MACE-MPA-0 (machine-learned potential) run on L12 CrPt3 in Pm-3m finished: average volume per atom = 15.1 Å3/atom; vs measured: volume = 14.52 Å³/atom (diffraction)
evGW0@r2SCAN run on BiSbSSeTe in Pm, monoclinic finished: computed E_gap = 0.55 eV
r2SCAN+rVV10 run on CsNbCl6 in R-3m, rhombohedral, substitutional titanium impurity at the niobium site, 1 in 4 finished: ΔE_sub = 0.75 eV
PET-OMat-S (machine-learned potential) run on Rb2Cu2TiS4 in P42/mcm, tetragonal, substitutional antimony impurity at the titanium site, 1 in 4 finished: ΔE_sub = 5.30 eV
GGA-PBEsol run on Cs2KInCl6 in Fm-3m, Pb substituting for In, 1 in 4 (remark: doubtful: the moment doesn't fit the electron count, so bands are partly filled on this k-mesh) finished: net μ_spin per cell = 0.733 μB, maximum site-projected spin moment = 0.162 μB
PET-OMAD-S (machine-learned potential) run on BaYAg2 in P4/mmm, (110) surface, 5.3 Å film finished: surface energy = 0.55 J/m²
r2SCAN meta-GGA run on FeSi in Pm-3m, cubic, substitutional tin impurity at the iron site, 25% Sn finished: N(E) within ~0.4 eV of E_F = 0.572 states/eV per atom
optB88-vdW run on Mg3Pd2Ag3(10-10) slab in P-62m, hexagonal, 12.6 Å film finished: electron work function = 4.20 eV
r2SCAN-L run on ordered BeHg0.5Zn0.5S2(0 1 0) slab in Cm, monoclinic, 9.2 Å film finished: ionization potential = 5.93 eV
PET-OMat-S (machine-learned potential) run on Zn2WCu12 in C2/m, monoclinic finished: polycrystalline shear wave velocity = 1.997 km s⁻¹, elastic-constant Debye temperature T_D = 288.6 K
vdW-DF-cx run on Hf3NbCN2(0 1 0) slab in Imm2, orthorhombic, 6.8 Å film finished: computed E_gap = 0.00 eV
HSE06 hybrid DFT run on In4GeS3 in Pmmn, (100) surface, 5.5 Å film finished: computed E_g (direct) = 1.186 eV
BEEF-vdW run on Hf2TaTiV4Ge4 in Amm2, orthorhombic (remark: doubtful: it includes the strain energy of another functional's geometry) finished: formation enthalpy = -0.51 eV/atom
r2SCAN meta-GGA run on Zr4CN3 in P4/mmm, tetragonal finished: unit-cell parameter a = 3.265 Å, unit cell dimension c = 9.238 Å, mass per unit volume = 7.062 g/cm3, average distance from each atom to its closest neighbor = 2.290 Å, minimum nearest-neighbour distance = 2.281 Å
GGA-PBEsol run on Ba2Zn2O2SeTe(11-20) slab in P3m1, trigonal, 10.5 Å film finished: surface energy = 0.43 J/m²
r2SCAN+SOC run on ordered Hf0.8Zr0.2C in I4/m, tetragonal (remark: doubtful: it includes the strain energy of another functional's geometry) finished: formation enthalpy = -1.13 eV/atom